- As4ReRh3 in Pm, #6, +2% biaxial strain in the (001) plane: hybrid DFT (HSE06) volume 16 Å³ per atom
- Fe2Ni2Pt3 in R3m, #160: MACE-MPA-0 (machine-learned potential) volume 14 Å³ per atom
- MnAlGe in Pmmn, spins up-up-down-down: DFT (r2SCAN) (remark: doubtful) volume 15 Å³ per atom; vs measured: MnAlGe (P4/nmm): volume 15.15 Å³/atom (diffraction)
- AgPdTlZn in F-43m, #216: DFT (r2SCAN) volume 17 Å³ per atom